Calculated properties

When Ba2 Cl4 I2 Mg1 (I4/mmm) is calculated with HSE06@PBE, the theoretical band gap is 4.66 eV. When C5 Ge1 Si4 (R3m) is calculated with SCAN (remark: doubtful: it includes the strain energy of another functional's geometry), the energy of formation is -0.18 eV per atom. When HfSi2O6 (C222) (+2.4% shear strain between [100] and [001]) is calculated with DFT-PBEsol, the mean electron mass is 0.57 electron masses. We ran DFT (LDA) on InGa (R-3m) (remark: doubtful) and found that its density of states within about 0.2 eV of the Fermi level is 0.355 states/eV per atom and its mean Fermi velocity is 14.28 10⁵ m/s. We ran DFT-PBE on tetragonal SrZrO3 (I4/mcm) (+2.4% biaxial strain in the (001) plane) and found that its theoretical smallest direct gap is 3.673 eV. When a sheet of Y2C2IBr (+2% uniaxial strain along a shortest lattice vector, other dimensions held) is calculated with DFT-PBE (remark: doubtful), the work function is 4.50 eV. We ran DFT-PBE on O5 Ta2 (Cmmm) and found that its density is 7.418 g/cm³, its mean distance to the nearest neighbour is 1.949 Å, its lattice constant a is 3.871 Å, its lattice constant b is 13.14 Å, its lattice constant c is 3.889 Å and its shortest distance from Ta to another atom is 1.915 Å. When O5 Ta2 (phase not stated) is measured, the density is 8.2 g/cm³ (given as specific gravity). We ran DFT-PBEsol on F3 Nb2 O2 (C2/c) (under biaxial strain of +3% in the (001) plane) and found that its volume is 13.2 Å³ per atom. In experiments on unstrained F3 Nb2 O2 (C2/c), the volume is 12.79 Å³/atom (296 K, diffraction). When C14 Laves phase TiFe₂ (under biaxial strain of -0.8% in the (0001) plane) is calculated with PET-OMat-S (machine-learned potential), the energy relative to the unstrained cell is 1.204 meV/atom and the mean in-plane stress, positive in tension is -1.896 GPa. When Al3 As2 P1 (P3m1) is calculated with r2SCAN+D3(BJ), the elastic constant C13 is 42.10 GPa, the elastic constant C33 is 165.2 GPa and the elastic constant C44 is 41.51 GPa. We ran r2SCAN+D3(BJ) on O5 Ta1 V1 (Pmn2₁) and found that its volume is 12.9 Å³ per atom. In the lab, O5 Ta1 V1 (Pnma) shows a volume of 16.19 Å³/atom (diffraction). When Cs1 F4 K1 Mn1 (I4mm) (in the unit cell of RbKMnF₄) is calculated with DFT-PBEsol, the net moment is 0.71 μB per atom. When NaFe3Ir4O12 (Immm) is calculated with DFT-r2SCAN, the largest spin moment on one atom is 3.940 μB. We ran DFT-PBE on wurtzite MgO (P6₃mc) (in the unit cell of ZnO) and found that its theoretical smallest direct gap is 3.507 eV. Measurements on unstrained MgO (Fm-3m) find a band gap of 8.0 eV (probably optical gap). We ran r2SCAN+rVV10 on C1 S2 Ti2 (I4/mmm) and found that its density of states within about 0.2 eV of the Fermi level is 0.244 states/eV per atom. We ran rev-vdW-DF2 on Ge2Bi2Te5 (R3m) (-0.5% uniaxial strain along [1-100]) and found that its energy relative to the unstrained cell is 0.150 meV/atom and its uniaxial stress, positive in tension is -0.287 GPa. When Hf1 Se4 Zr1 (P4/mmm) is calculated with DFT-PBE, the volume is 23.7 Å³ per atom. We ran TPSS on β-quartz SiO₂ ([0001] axis strained uniaxially by +1%) and found that its theoretical smallest direct gap is 6.362 eV. Measurements on unstrained SiO2 (P42/mnm) find an optical gap of 8.75 eV (single crystal, 290 K, optical absorption threshold). We ran GFN1-xTB (tight binding) on W2MoTaS8 (P-6m2) and found that its lowest optical phonon at the zone centre (negative if imaginary) is 12.88 cm⁻¹. We ran DFT-PBEsol on 2H delafossite CuAlO₂ (P = 8 GPa) and found that its volume is 9.5 Å³ per atom. Experimentally, CuAlO2 (P63/mmc) at ambient pressure has a volume of 9.99 Å³/atom (diffraction). We ran PET-MAD-S 1.6 (machine-learned potential) on C1 Si5 Sn6 (P3m1) and found that its energy of formation is 0.53 eV per atom. When C1 Mo1 O1 W1 (P3m1) is calculated with DFT-PBE, the density is 10.38 g/cm³, the mean distance to the nearest neighbour is 2.018 Å, the lattice constant a is 2.979 Å, the lattice constant c is 6.408 Å and the mean distance from the Mo site to its 4 nearest neighbours is 2.084 Å. We ran HSE06@PBE on 2H-WSe2 (P63/mmc) (+1.2% biaxial strain in the (0001) plane) and found that its theoretical band gap is 1.25 eV. Measurements on unstrained WSe2 (P63/mmc) find a band gap of 1.2 eV (indirect). When O6 Ru1 Sr2 Zr1 (I4/m) (under biaxial strain of -1.5% in the (001) plane) is calculated with DFT-PBEsol (remark: doubtful: the average over energy may be far from the value at the Fermi level itself, and can even change the other way), the density of states within about 0.2 eV of the Fermi level is 0.268 states/eV per atom. When SnSi5C6 (P3m1) is calculated with GFN1-xTB (tight binding), the volume is 11.6 Å³ per atom. When Ca2 F1 N1 (P-3m1) is calculated with HSE06@PBE, the theoretical smallest direct gap is 2.579 eV. We ran DFT-PBEsol on O6 Sn5 (P2₁/c) (remark: doubtful: it includes the strain energy of another functional's geometry) and found that its energy of formation is -1.44 eV per atom. We ran SevenNet-0 (machine-learned potential) on CuSeO4 (Cmcm) (+1.5% uniaxial strain along [100], other dimensions held) and found that its energy relative to the unstrained cell is 1.028 meV/atom and its uniaxial stress, positive in tension is 1.682 GPa. We ran CHGNet 0.3.0 (machine-learned potential) on Co1 Sn1 (P6₃/mmc) and found that its lowest optical phonon at the zone centre (negative if imaginary) is 87.18 cm⁻¹. When As1 Ga2 P1 (P3m1) is calculated with DFT-HSE06, the theoretical smallest direct gap is 1.884 eV. In experiments on GaP0.5As0.5 (alloy, F-43m), the smallest direct gap is 2.04 eV (polycrystal, 1e+17 carriers per cm³, 300 K, electroreflectance). We ran PET-MAD-S 1.6+D3(BJ) (machine-learned potential) on Ga3 In1 Te4 (P3m1) and found that its shear modulus (Hill average) is 17.32 GPa, its Young's modulus (Hill average) is 43.14 GPa, its elastic constant C11 is 69.73 GPa, its elastic constant C12 is 19.84 GPa, its elastic constant C13 is 9.61 GPa and its elastic constant C33 is 45.35 GPa. When η2-AlCu (C2/m) ([001] axis strained uniaxially by +1.5%) is calculated with EAM (force field), the energy relative to the unstrained cell is 1.155 meV/atom and the uniaxial stress, positive in tension is 1.876 GPa.